Computed values

## TaWMo₄ (C2/m)
GGA-PBEsol results
calculated band gap: 0.00 eV

## NbTa2Mo6 (P-31m)
HSE results
formation energy: -0.11 eV/atom

## InAl₄Sb₅ (I4̄)
r²SCAN results
lowest optical phonon at the zone centre (negative if imaginary): 69.17 cm⁻¹

## RbCrF₆ (R3̄)
r2SCAN+SOC results
largest spin moment on one atom: 1.018 μB
largest orbital moment on one atom, in size: 0.004 μB

## Rb₂VI₃F (Immm)
PET-OMat-S (machine-learned potential) results
shear modulus (Hill average): 6.67 GPa
Young's modulus (Hill average): 17.88 GPa
Poisson's ratio (Hill average): 0.340
longitudinal speed of sound in a polycrystal: 2.582 km/s
transverse speed of sound in a polycrystal: 1.271 km/s
elastic Debye temperature: 129.0 K

## barium metatantalate (P3̄1m), -0.8% biaxial strain parallel to (0001)
GGA-PBEsol results
calculated band gap: 4.26 eV
measured: unstrained BaTa2O6 (orthorhombic): band gap = 4.1 eV

## V₃S₂ (I4/mmm), under an applied pressure of 3 GPa
r2SCAN+rVV10 results
density of states within about 0.2 eV of the Fermi level: 0.653 states/eV per atom

## ZnMoN₂ (P6₃/mmc), +0.5% biaxial strain parallel to (0001)
HSE12 results
calculated smallest direct gap: 2.643 eV

## ScCdPt₂In₂ (P4̄m2)
GGA-PBEsol results
formation energy: -0.58 eV/atom

## GeSbSe₃ (R3̄)
rVV10 results
formation energy: -0.24 eV/atom

## ZrCuGa (P6̄m2)
SCAN results
volume: 16.4 Å³/atom

## Hf₂TaMo₃ (P4mm)
GGA-PBEsol results
bulk modulus: 187 GPa

## InGaAs₂ (Cm), -0.75% biaxial strain parallel to (001)
LDA results
volume: 24.6 Å³/atom

## CaInGeH (P3m1)
SevenNet-0 (machine-learned potential) results
volume: 20.3 Å³/atom

## Sc₃InN₄ (Pm3̄m), ε_[111] = -2%, uniaxial
HSE results
calculated band gap: 1.39 eV

## H₄PbNCl₃ (R3), under +1.12% shear between [11̄00] and [0001]
r²SCAN results
static dielectric constant: 16.2

## strontium zincate (P3₁21)
HSE results
calculated band gap: 3.86 eV
measured: SrZnO2 (Pnma): band gap = 3.95 eV (nanostructure, optical absorption edge)

## Rh₃Al₂In (P4/mmm)
r²SCAN results
volume: 14.3 Å³/atom

## Y₂CoGe₃ (Cm)
HSE results
formation energy: -0.59 eV/atom

## Ti₂TaNbC₄ (Pmmm)
GGA-PBEsol results
elastic Debye temperature: 771.8 K

## Ca₃Sn₂GeTe₆ (P1)
GGA-PBEsol results
bulk modulus: 38 GPa

## YTiBr₆ (R3)
LDA results
remark: doubtful: it includes the strain energy of another functional's geometry
formation energy: -1.84 eV/atom

## fergusonite LaNbO4 (C2/c)
SevenNet-0 (machine-learned potential) results
remark: doubtful
volume: 14.5 Å³/atom
measured: volume = 13.95 Å³/atom (diffraction)

## V₆PtNi (Pm3̄)
PET-OMat-S (machine-learned potential) results
volume: 13.4 Å³/atom

## BaRhAsO6 (P312)
PBEsol+DMFT results
largest lasting moment of a d shell in the paramagnet: 1.278 μB
largest instantaneous moment of a d shell: 1.809 μB

## chalcopyrite CuBS₂, +1% biaxial strain parallel to (110)
GGA-PBEsol results
lowest optical phonon at the zone centre (negative if imaginary): 102.1 cm⁻¹
mean electronic relative permittivity: 8.654
long-wavelength refractive index (mean over directions): 2.942

## Hg₂AuCu (P4/mmm)
rev-vdW-DF2 results
volume: 18.4 Å³/atom

## Ba₆SiGeO₂ (Imm2), under an applied pressure of 2 GPa
LDA results
lowest optical phonon at the zone centre (negative if imaginary): 14.04 cm⁻¹

## rock salt lead(II) telluride (Fm3̄m), ε_[111] = +2.4%, uniaxial
r²SCAN results
remark: doubtful
mean electronic relative permittivity: 22.49
long-wavelength refractive index (mean over directions): 4.742
measured: unstrained PbTe (Fm-3m): electronic permittivity = 32.8; unstrained PbTe (rock salt, Fm-3m): refractive index = 5.7 (300 K)

## Lu₂RuAgC (P4/mmm)
GGA-PBEsol results
remark: without LO-TO splitting
highest zone-center phonon frequency: 767 cm-1

## Mg₂Hg₂Se₃S (Pm)
r²SCAN results
volume: 26.9 Å³/atom

## Zn₅S₃Te₂ (C2), uniaxial ε_[010] = +3%, ε_⊥ = 0
GGA-PBEsol results
energy relative to the unstrained cell: 5.477 meV/atom
uniaxial stress, positive in tension: 2.587 GPa